Simulation summary

Compound & Space group & Case & Functional & Remark & Volume [Å³/atom] & experimental value \\
\hline
tetragonal Ag1 Na2 O2 Tl1 & I4/mmm & - & DFT-LDA & - & 16 & - \\
C20H16Br2 & P-1 & -0.75% biaxial strain in the (001) plane & r2SCAN+D3(BJ) & - & 10 & unstrained C20H16Br2 (P-1): volume 10.60 Å³/atom (133 K, diffraction) \\
orthorhombic Bi1 In2 S4 & Imma & under uniaxial strain of +1.5% in the [010] direction & DFT (PBEsol) & - & 25 & - \\
rhombohedral C5 Mo1 Si3 W1 & R3m & -1.5% (0001) biaxial strain & DFT (PBEsol) & - & 11 & - \\
tetragonal Cu6 Fe2 Ge1 S8 & P-4m2 & - & r2SCAN meta-GGA & not the ground state & 17 & - \\
cubic Al1 Pt7 & Fm-3m & - & PET-OMAD-S (machine-learned potential) & - & 15 & - \\
monoclinic C₅H₅Cl₃GaN & P2₁/c & - & r2SCAN+D3(BJ) & - & 15 & volume 14.96 Å³/atom (123 K, diffraction) \\
orthorhombic Al8 Ir1 Ni2 Pt1 Rh4 & Imm2 & - & r2SCAN meta-GGA & - & 13 & - \\
orthorhombic Br2 Yb1 & Pnnm & - & HSE06 hybrid DFT & doubtful: two programs disagree under PBEsol & 33 & volume 33.46 Å³/atom (diffraction) \\
rhombohedral F6 Os1 Sr1 & R-3m & - & r2SCAN meta-GGA & - & 13 & - \\
tetragonal Co1 Fe4 Ni15 & P4/mmm & at p = 3 GPa & HSE06 hybrid DFT & - & 11 & - \\
tetragonal In6 Pt1 Sr1 & P4/mmm & - & DFT (PBEsol) & - & 25 & - \\
ZrTiS4 & P2/m & +3% biaxial strain in the (100) plane & r2SCAN+D3(BJ) & - & 22 & - \\
PdNi3S4 & P-43m & - & SOGGA & - & 15 & - \\
tetragonal F1 Nb1 O3 Tl2 & I4mm & under uniaxial strain of -1.5% in the [100] direction & r2SCAN meta-GGA & - & 17 & - \\
Fe5GaIn2 & P4/mmm & at 10 GPa & DFT (PBEsol) & - & 13 & - \\
La3LuCo4Sn2 & Amm2 & at 1.5 GPa & PET-OMat-S (machine-learned potential) & - & 21 & - \\
MgV2O6 & P-31m & - & DFT (PBEsol) & - & 10 & MgV2O6 (C2/m): volume 11.28 Å³/atom (diffraction) \\
Mo4AlSn & I422 & - & DFT (PBEsol) & - & 17 & - \\
Rb3K2CuAsP & R-3m & R-3m order with 100% unlike pairs & HSE06 hybrid DFT & - & 32 & - \\
triclinic C₇H₇NO₃S & P-1 & - & SevenNet-0+D3(BJ) (machine-learned potential) & doubtful: it relaxed to a cell whose proportions differ from the given one's by over 8% & 10 & volume 10.10 Å³/atom (120 K, diffraction) \\
cubic Ba1 Bi1 Ca1 O6 Sn1 & F-43m & at p = 9 GPa & TPSS & - & 14 & - \\
trigonal Cd1 S1 Sn1 & P3m1 & +2.4% (0001) biaxial strain & CHGNet 0.3.0 (machine-learned potential) & - & 25 & - \\
CoPt4Fe3 & I4/mmm & - & MACE-MPA-0 (machine-learned potential) & not the ground state & 14 & - \\